Calculated properties

Within RPBE, Ir is found to have an average volume per atom of 15 Å^3/atom. In experiments on Ir (Fm-3m), the volume is 14.15 Å³/atom (diffraction). Within GGA-PBEsol, WMoO$_6$ (space group Imma) (strained +1.8% in shear between [010] and [001]) is found to have a calculated minimum vertical band gap of 0.167 eV. Within WC, Cs$_2$HgBiF$_6$ (space group Fm$\bar{3}$m) is found to have an electronic DOS g(E$_F$) of 0.348 states/eV per atom. Within HSE06, InB7N8 (space group Cmm2) is found to have a calculated band gap of 3.8 eV. Within GGA-PBE, a 2D form of VSnSe$_4$ (remark: doubtful) is found to have a magnetic moment per atom of 0.1 μ_B/atom. In$_4$As$_3$Sb (space group Cm) was studied in GGA-PBEsol, where its E$_f$ equals -0.1 eV atom⁻¹. Within PET-OMat-S (machine-learned potential), In5NP3As (space group P1) (Cm order) is found to have an average volume per atom of 25 Å^3/atom. Within PET-OMat-S (machine-learned potential), BaSrTi$_2$O$_6$ (space group Fm$\bar{3}$m) (+1.5% strain along [111], no Poisson relaxation) is found to have an elastic strain energy of 2.786 meV atom⁻¹ and a uniaxial stress (tension positive) of 4.586 GPa.